Calculated properties

- AgAlIBr3 (space group P1): MS2 (remark: doubtful) hole effective mass (harmonic mean over directions) 1.790 m0
- RhNiAl (space group P3m1): GGA-PBEsol density of states within about 0.2 eV of the Fermi energy 1.172 states/eV per atom, spin polarization P close to the Fermi level -7.41 %, maximum site-projected spin moment 0.308 μB, modulus of rigidity (Hill average) 91.04 GPa, VRH Young's modulus 233.6 GPa, C11 303.1 GPa
- C14H12N2O4 (space group P-1): sX-LDA theoretical energy gap 3.40 eV
- SrNiS3 (space group P6_3/mmc): r2SCAN meta-GGA density of states within about 0.2 eV of the Fermi energy 0.270 states/eV per atom
- Rn (space group P63/mmc): HSE06+D3 theoretical energy gap 6.07 eV
- L10 iron platinum, shear strain of +4.5% between the [110] and [001] directions: GGA-PBEsol density of states within about 0.2 eV of the Fermi energy 0.642 states/eV per atom, Fermi-surface average of v_F 5.052 10⁵ m/s, spin polarization P close to the Fermi level -35.66 %, maximum site-projected spin moment 2.819 μB, energy difference ΔE with respect to the unstrained lattice 10.88 meV/atom, shear stress τ 5.825 GPa; vs lab value: FePt (P4/mmm): ordered moment 2.8 μB (for Fe, by neutron diffraction, on a bulk sample)
- Cr5B3 (space group I4/mcm), ε_biax = +1.5% in the (001) plane: r2SCAN meta-GGA volume per atom 9.2 Å^3/atom; vs lab value: unstrained Cr5B3 (I4/mcm): volume 9.91 Å³/atom (diffraction)
- Sc5GeS4 (space group I4/m): revTPSS theoretical energy gap 0.00 eV
- K3TeO3F3 (space group R3), ε_biax = -3% in the (0001) plane: r2SCAN meta-GGA energy difference ΔE with respect to the unstrained lattice 7.295 meV/atom, direction-averaged in-plane stress σ_ip (positive for tension) -2.113 GPa
- chalcopyrite silver indium selenide, +2.4% strain along the [001] axis, no transverse cell relaxation: GGA-PBEsol theoretical energy gap 0.00 eV; vs lab value: unstrained AgInSe2 (I-42d): band gap 1.2 eV
- CuAuSn (space group I4/mmm): r2SCAN meta-GGA a 4.120 Å, c 12.79 Å, D_calc 11.60 g/cc, mean nearest-neighbour distance 2.685 Å, distance from copper to the closest atom in its first coordination shell 2.655 Å, maximum first-shell bond length around copper 2.913 Å
- Ca7Bi3O2 (space group I4/mmm), ε_biax = +2.4% in the (001) plane: GGA-PBEsol (remark: doubtful) energy difference ΔE with respect to the unstrained lattice 5.407 meV/atom